DFT results

1. Mg$_2$S$_3$SeZn$_2$ (C2): DFT-r2SCAN formation energy -1.27 eV per atom
2. Ru2IrNi (Pmm2): DFT-PBEsol bulk modulus 328 GPa
3. rock-salt AlN: WC computed smallest direct gap 5.784 eV; vs observed: AlN (F-43m): smallest direct gap = 5.93 eV (film, spectroscopic ellipsometry)
4. TiMoN (Imma): GAM formation energy -0.35 eV per atom
5. Ti2VC3 (Immm): DFT-r2SCAN volume 9.7 Å³ per atom
6. B$_2$Nb (I4$_1$/amd): DFT-r2SCAN formation energy -0.74 eV per atom; vs observed: B2Nb (P6/mmm): formation enthalpy = -251 kJ/mol
7. Sr2Ga3Al4Si (P-4m2): DFT-PBEsol phonon-limited resistivity at 300 K 23.0 μΩ cm
8. PRuSe (P2$_1$/c): DFT-r2SCAN computed smallest direct gap 0.968 eV
9. AgBa$_2$Fe (R3m), in the Ba$_2$FeLi lattice: DFT-PBEsol magnetic moment 0.00 μB per atom
10. Br$_4$CsInRb$_2$ (P2/m), +2.4% [010] uniaxial strain: DFT-r2SCAN (remark: without LO-TO splitting) highest zone-center phonon 102 cm⁻¹
11. HfPt$_4$V$_3$ (I4mm): PET-OMAD-S (machine-learned potential) formation energy -0.50 eV per atom
12. ClF$_2$Li (R$\bar{3}$m): DFT-PBEsol (remark: doubtful: two programs disagree under PBEsol) static dielectric constant 17.5
13. CuPt$_3$ (P4/mmm): HISS volume 14.3 Å³ per atom
14. CNbTa (Fmmm): MS1 formation energy -0.12 eV per atom
15. Cl$_2$HK$_3$ (P$\bar{3}$m1), +0.75% [11$\bar{2}$0] uniaxial strain: HSE06+BSE binding energy of the lowest direct exciton 1.640 eV, energy of the lowest bright exciton 3.622 eV, refractive index at 589 nm with excitons 1.792
16. C$_2$HfNb (R3m): DFT-r2SCAN density 10.11 g/cm³, mean distance to the nearest neighbour 2.266 Å, lattice constant a 3.182 Å, lattice constant c 16.59 Å, mean distance from the Hf site to its 6 nearest neighbours 2.312 Å
17. Ba$_3$Lu$_4$O$_9$ (R3), (10$\bar{1}$0) plane strained biaxially by -2.4%: DFT-PBEsol volume 15.4 Å³ per atom; vs observed: unstrained Ba3Lu4O9 (R3): volume = 16.24 Å³/atom (diffraction)
18. TlNa2CuO2 (I4mm): LDA+U computed smallest direct gap 0.242 eV
19. Cd2Ge2BiAs3 (C2): PET-MAD-S 1.6 (machine-learned potential) shear modulus (Hill average) 24.30 GPa, Young's modulus (Hill average) 63.42 GPa, Poisson's ratio (Hill average) 0.305, longitudinal speed of sound in a polycrystal 3.763 km/s, transverse speed of sound in a polycrystal 1.994 km/s, elastic Debye temperature 220.3 K
20. RbClF2 (R-3m), on the lattice of CsClF2: r2SCAN+D4 lowest optical phonon at the zone centre (negative if imaginary) 49.33 cm⁻¹, mean electronic relative permittivity 1.897, long-wavelength refractive index (mean over directions) 1.377, birefringence (extraordinary less ordinary index) 0.213
21. BiInLi$_2$Te$_4$ (P2/m): DFT-PBEsol formation energy -0.52 eV per atom
22. HgCdSSe (P63mc): DFT-PBEsol (remark: without LO-TO splitting) highest zone-center phonon 273 cm⁻¹
23. Au$_6$HgPd (I4/mmm): DFT-HSE06 volume 17.6 Å³ per atom
24. Ag$_2$I$_4$Zn (I$\bar{4}$): DFT-PBEsol lowest optical phonon at the zone centre (negative if imaginary) 31.01 cm⁻¹, mean electronic relative permittivity 5.194, long-wavelength refractive index (mean over directions) 2.279, birefringence (extraordinary less ordinary index) -0.023